First-principles data

Calculations on PON in #155 with PBE yield a formation energy of -1.07 eV per atom. When PON (alloy, I-42d) is measured, the formation enthalpy is -371.7 kJ/mol, or -1.284 eV/atom (298 K, high-temperature solution calorimetry in sodium molybdate melt).

With r2SCAN, we obtain for Lu2RuTe2 in I-42d a magnetic moment of 0.00 μB per atom.

Calculations on cubic K2TeBr6 with the RPA on formation and cohesion (on PBEsol's orbitals) yield a cohesive energy by the RPA of 2.21 eV per atom and a formation energy by the RPA of -1.11 eV per atom.

With r2SCAN+rVV10, we obtain for TiThI6 in #148 a density of 5.44 g/cm³, an energy above competing phases of 68 meV/atom and a cohesive energy of 3.65 eV/atom.

Calculations on PtBa2Te in #225 with r2SCAN+rVV10 yield a density of 7.63 g/cm³, an energy above competing phases of 201 meV/atom and a cohesive energy of 4.55 eV/atom.

With r2SCAN, we obtain for BaGeTeO6 in #149 a formation energy of -1.96 eV per atom.

Calculations on MnS2 in P-3m1 with r2SCAN+rVV10 yield a volume of 18.3 Å³ per atom. Measurements on MnS2 (Pa-3) find a volume of 18.76 Å³/atom (diffraction).

Calculations on AlIn2FeO6 in #187 with r2SCAN+U yield a formation energy of -2.22 eV per atom.

With HSE06, we obtain for NdSF in #129 (remark: 4f levels left out) a calculated band gap of 2.07 eV. In the lab, it shows an optical gap of 2.6 eV (tetragonal, PbFCl type, diffuse reflectance).

With r2SCAN, we obtain for CuLuAs2 in #129 a density of 9.01 g/cm³, an energy above competing phases of 4 meV/atom, a cohesive energy of 4.33 eV/atom and a states at Fermi level of 0.19 per eV per atom.

With r2SCAN, we obtain for Mo3P4 in #187 a volume of 15.2 Å³ per atom.

Calculations on TiMn2S6 in #164 with r2SCAN+rVV10 (remark: the magnetic order is undecided) yield a largest atomic moment of 3.02 μB, a magnetisation of 0.42 T and a lead of parallel spins over the best other order of 0.0 meV per magnetic atom.